{"formula": "Ga2Sb4P5As", "sg": "P3m1", "xc": "MGGAC", "computed band gap [eV]": 0.00}
{"formula": "Zn₄CdMgTe₆", "sg": "Cm", "xc": "HSE06", "computed smallest direct gap [eV]": 2.187}
{"formula": "γ-iron disilicide", "case": "under +3% shear between [110] and [001]", "xc": "PBEsol+DMFT", "largest lasting moment of a d shell in the paramagnet [μB]": 0.290, "largest instantaneous moment of a d shell [μB]": 1.600, "mass enhancement of the quasiparticles": 1.331}
{"formula": "ScP (scandium phosphide)", "sg": "P6₃/mmc", "case": "initialized in the wurtzite phase", "xc": "PET-OMAD-S (machine-learned potential)", "energy relative to the NiAs type structure [meV/atom]": 139.6}
{"formula": "Ge₃Cl₄Br₂", "sg": "P3̄m1", "case": "keeping the Sn₃Cl₄Br₂ lattice", "xc": "r2SCAN+rVV10", "computed smallest direct gap [eV]": 2.733}
{"formula": "BaMgAg2Nb2O8", "sg": "P-3", "xc": "B1WC", "computed smallest direct gap [eV]": 4.170}
{"formula": "SrS₃ (strontium trisulfide)", "sg": "Aea2", "case": "(001) in-plane biaxial strain of +2.4%", "xc": "B3LYP", "computed band gap [eV]": 2.60}
{"formula": "NbSn₂TiS₈", "sg": "P3m1", "xc": "r2SCAN", "remark": "doubtful: it includes the strain energy of another functional's geometry", "energy of formation [eV/atom]": -0.90}
{"formula": "Ga₂AlTi₆N₃", "sg": "C2/c", "xc": "PBEsol", "density of states within about 0.4 eV of the Fermi level [states/eV per atom]": 0.457, "shear modulus (Hill average) [GPa]": 104.8, "Young's modulus (Hill average) [GPa]": 259.4, "highest zone-centre vibration of the computed cell [cm⁻¹]": 629.5, "energy relative to the C2/m order with 67% unlike pairs [meV/atom]": 0.021, "Poisson's ratio (Hill average)": 0.238}
{"formula": "Hf4BC3", "sg": "Pm-3m", "xc": "r2SCAN", "lattice constant a [Å]": 4.676, "density [g/cm³]": 12.36, "mean distance to the nearest neighbour [Å]": 2.338, "shortest distance from Hf to its first shell of neighbours [Å]": 2.338, "longest distance from Hf to its first shell of neighbours [Å]": 2.338}
{"formula": "As₃Se₃O", "sg": "P6₃/m", "xc": "SevenNet-0 (machine-learned potential)", "remark": "doubtful: it relaxed to a cell whose proportions differ from the given one's by over 8%", "energy of formation [eV/atom]": -0.21}
{"formula": "PdSiSe₃", "sg": "C2/m", "case": "-2% [100] uniaxial strain", "xc": "rev-vdW-DF2", "computed band gap [eV]": 0.76}
{"formula": "Al₅TaTi₄", "sg": "P4/mmm", "xc": "r2SCAN", "energy of formation [eV/atom]": -0.42}
{"formula": "orthorhombic ytterbium ferrite", "experiment": "volume 11.01 Å³/atom (diffraction)", "xc": "MACE-MPA-0 (machine-learned potential)", "volume [Å³/atom]": 10.9}
{"formula": "C₆H₉N₃S₂", "sg": "P2₁", "case": "at 1 gigapascals", "xc": "rVV10", "computed smallest direct gap [eV]": 1.806}
{"formula": "B₇N₅P₂", "sg": "R3m", "xc": "r2SCAN", "lattice constant a [Å]": 2.744, "lattice constant c [Å]": 47.89, "density [g/cm³]": 3.313, "mean distance to the nearest neighbour [Å]": 1.608, "shortest distance from N to its first shell of neighbours [Å]": 1.554, "longest distance from N to its first shell of neighbours [Å]": 1.665}
{"formula": "Ga₂InB₂P₅", "sg": "R3m", "xc": "r2SCAN", "volume [Å³/atom]": 17.7}
{"formula": "L12 In₃U", "experiment": "ordered moment 1 μB (AuCu3 type, for U, neutron diffraction or Mössbauer)", "xc": "r2SCAN", "remark": "not the ground state", "elastic constant C12 [GPa]": 44.77, "elastic constant C44 [GPa]": 45.29, "largest spin moment on one atom [μB]": 2.578, "Poisson's ratio (Hill average)": 0.250, "longitudinal speed of sound in a polycrystal [km/s]": 3.578, "transverse speed of sound in a polycrystal [km/s]": 2.066}
{"formula": "ordered Mg₀.₆Hg₀.₄S₀.₆Te₀.₄", "sg": "I4̄m2", "xc": "r2SCAN", "remark": "doubtful", "hole mass (harmonic mean over directions) [m_e]": 0.366}
{"formula": "Ga₂In₃BSb₆", "sg": "P3m1", "xc": "PET-OMAD-S (machine-learned potential)", "shear modulus (Hill average) [GPa]": 21.48, "Young's modulus (Hill average) [GPa]": 56.03, "elastic constant C11 [GPa]": 74.32, "elastic constant C12 [GPa]": 30.88, "elastic constant C13 [GPa]": 31.03, "elastic constant C33 [GPa]": 98.49}
{"formula": "Co₃FeSc₂", "sg": "R3̄m", "case": "(0001) in-plane biaxial strain of +1.6%", "xc": "TASK", "net moment [μB/atom]": 0.83}
{"formula": "SrS (strontium sulphide)", "sg": "Pm3̄m", "xc": "rSCAN", "mean electron mass [m_e]": 0.37}
{"formula": "Cu₃AsTe₄", "sg": "I4̄2m", "xc": "optB88-vdW", "energy of formation [eV/atom]": 0.09}
{"formula": "GeSe2", "sg": "I-42d", "xc": "rVV10", "remark": "doubtful: it relaxed to a cell whose proportions differ from the given one's by over 8%", "mean electron mass [m_e]": 0.49}
{"formula": "Ba2AgAu4Sb3", "sg": "P-4m2", "case": "+2.25% uniaxial strain along [110]", "xc": "MACE-MPA-0 (machine-learned potential)", "volume [Å³/atom]": 27.0}
{"formula": "Al2Ti2O7", "sg": "C2/c", "case": "+2.25% uniaxial strain along [001], other dimensions held", "xc": "HSE12", "computed band gap [eV]": 5.72}
{"formula": "Ga₂AuTa", "sg": "P4/mmm", "xc": "HSE06", "volume [Å³/atom]": 16.2}
{"formula": "MgCd4S4Se", "sg": "Imm2", "xc": "HSE06", "computed smallest direct gap [eV]": 2.270}
{"formula": "AgCsS₃", "sg": "C2/c", "case": "(001) in-plane biaxial strain of +2%", "xc": "evGW0@r2SCAN", "computed band gap [eV]": 3.35}
{"formula": "Al₅CoPt₄", "sg": "P4/mmm", "xc": "LDA", "remark": "doubtful: the run may have ended in a false, metastable or unconverged electronic or spin state", "spin polarisation near the Fermi level [%]": -5.15, "largest spin moment on one atom [μB]": 0.378}
{"formula": "CoFe₃AlZr", "sg": "R3m", "xc": "PBEsol+DMFT", "remark": "not the ground state", "largest lasting moment of a d shell in the paramagnet [μB]": 0.951, "largest instantaneous moment of a d shell [μB]": 1.981, "mass enhancement of the quasiparticles": 2.175}
{"formula": "Pd3Co3Pt2Ni2", "sg": "P4mm", "xc": "TM", "net moment [μB/atom]": 0.89}